DFT results

Task: estimate the AM05 result for TiAg (space group P4/nmm).
Answer: N(E) within ~0.2 eV of E_F 0.553 states/eV per atom and mean Fermi velocity ⟨v_F⟩ 4.217 10⁵ m/s

Q: What does PET-OMAD-S (machine-learned potential) give for fluorite CdF2 (space group Fm-3m) (at 5 GPa)?
A: The Hill shear modulus is 32.47 GPa, the polycrystalline Young's modulus (Hill) is 90.17 GPa, the elastic stiffness c11 is 205.9 GPa, the elastic stiffness c12 is 99.55 GPa, the elastic stiffness c44 is 23.07 GPa and the Poisson's ratio (Voigt–Reuss–Hill average) is 0.389.
Measurements on CdF2 (Fm-3m) at ambient pressure find a C12 of 66.7 GPa. Measurements on CdF2 (fluorite, Fm-3m) at ambient pressure find a shear modulus of 32.62 GPa (295 K, Hill average of single-crystal constants, ultrasonic pulse), a C11 of 186 GPa (single crystal, 300 K, ultrasonic), a C44 of 22 GPa (single crystal, 295 K) and a Poisson's ratio of 0.358 (295 K, Hill average of single-crystal constants, ultrasonic pulse).

Q: What does DFT (PBEsol) give for rocksalt TiC (pressurized to 3 GPa)?
A: The B_0 is 281 GPa.
Measurements on TiC (cubic, Fm-3m) at ambient pressure find a bulk modulus of 242 GPa (polycrystal, 293 K).

Task: estimate the DFT (PBEsol) result for AgAl₃ (space group P6₃/mmc).
Answer: mean atomic volume 18 Å^3/atom

Q: What does DFT (PBEsol) give for Ta₂NbN₃ (space group R32)?
A: The lowest ω_opt(Γ) (< 0 if imaginary) is 220.8 1/cm.

Task: estimate the PBEsol+D3 result for CaGaSiH (space group P3m1).
Answer: calculated band gap 0.0 eV

Q: What does DFT (PBEsol) give for cubic ReO₃ (space group Pm-3m) (uniaxial strain ε = -2.25% along [110])?
A: The ρ(300 K) is 5 micro-ohm cm.
Experimentally, unstrained ReO3 (Pm-3m) has a resistivity of 10 μΩ cm (300 K).

Task: estimate the DFT (PBE) result for ZrTi₂HfN₄ (space group P4mm).
Answer: formation energy -1.7 eV/atom

Q: What does GLLB-SC give for sphalerite-type CdSe ((001)-plane biaxial strain: -1%)?
A: The effective mass of electrons is 0.10 mₑ.
In the lab, CdSe (F-43m) shows an electron mass of 0.119 m_e (film, doped, 10.5 nm, 4.2 K, cyclotron resonance).

Q: What does GFN1-xTB (tight binding) give for GeC (space group R-3m) (+1.2% uniaxial strain along [0001])?
A: The effective mass of electrons is 0.14 mₑ.

Q: What does DFT (PBE) give for VNbCS (space group R3m)?
A: The mean atomic volume is 13 Å^3/atom.

Q: What does DFT (r2SCAN) give for TiGa₂ (space group P6/mmm)?
A: The magnetic moment per atom is 0.2 μB per atom.

Q: What does rev-vdW-DF2 give for graphite (C) (space group P6₃/mmc) ((0001)-plane biaxial strain: -1%)?
A: The calculated band gap is 0.0 eV.
When unstrained C (graphite, P63/mmc) is measured, the band gap is 0.0 eV (0 K).

Q: What does DFT (r2SCAN) give for Nb (uniaxial strain ε = -1% along [110])?
A: The N(E) within ~0.2 eV of E_F is 1.445 states/eV per atom, the mean Fermi velocity ⟨v_F⟩ is 5.848 10⁵ m/s, the free-carrier plasma energy averaged over all directions is 9.298 eV, the direction-averaged ρλ is 3.929 10⁻¹⁶ Ω m², the strain energy is 0.418 meV atom⁻¹ and the stress along the uniaxial loading direction (positive for tension) is -0.672 GPa.
Experiment gives unstrained Nb (Im-3m) a plasma energy of 7.91 eV (from infrared Drude fit, optical) and a product of resistivity and mean free path of 3.7 10⁻¹⁶ Ω m² (the empirical constant of Goodman and Kuhn).

Task: estimate the optB88-vdW result for LaCu2 (space group P6/mmm) (at 2.5 GPa).
Answer: N(E) within ~0.2 eV of E_F 0.610 states/eV per atom and mean Fermi velocity ⟨v_F⟩ 5.468 10⁵ m/s

Q: What does DFT (PBEsol) give for BaCd₂As₂ (space group C2/m)?
A: The B_0 is 52 GPa.

Q: What does revPBE+D3(BJ) give for rocksalt CaSe?
A: The effective mass of electrons is 0.36 mₑ.

Q: What does B3LYP give for ScInAl₂N₄ (space group P4mm)?
A: The calculated direct gap E_g,dir is 2.350 eV.

Q: What does GW (G0W0 from PBEsol) give for zincblende ZnS (pressurized to 2.5 GPa)?
A: The calculated direct gap E_g,dir is 3.501 eV.
When ZnS (zincblende, F-43m) at ambient pressure is measured, the band gap is 3.8 eV (direct).

Q: What does DFT (r2SCAN) give for hcp Cd (uniaxial strain ε = +1.6% along [0001]) (remark: without LO-TO splitting)?
A: The highest phonon wavenumber at q = 0 (without LO–TO splitting) is 78 1/cm.

Task: estimate the DFT (r2SCAN) result for silver subfluoride (Ag₂F) (space group P-3m1) (uniaxial strain ε = +1% along [1-100]) (remark: without LO-TO splitting).
Answer: highest phonon wavenumber at q = 0 (without LO–TO splitting) 260 1/cm

Task: estimate the DFT (PBEsol) result for MoP (space group P-6m2) (uniaxial strain ε = -0.5% along [11-20]).
Answer: a-axis length 3.207 Å, c 3.175 Å, volumetric mass density 7.477 g/cm3, average nearest-neighbour interatomic distance 2.436 Å, smallest first-neighbour distance of molybdenum 2.436 Å and maximum first-shell bond length around molybdenum 2.438 Å
Experimentally, unstrained MoP (P-6m2) has a density of 7.34 g/cm³. Experimentally, unstrained MoP (hP2, P-6m2) has a = 3.23 Å.

Task: estimate the DFT (PBEsol) result for TaP (space group Fdd2).
Answer: B_0 220 GPa
Experiment gives TaP (I41md) a bulk modulus of 225 GPa (synchrotron XRD in a diamond anvil cell).

Task: estimate the EAM (force field) result for TaMo₂ (space group I4/mmm).
Answer: mean atomic volume 16 Å^3/atom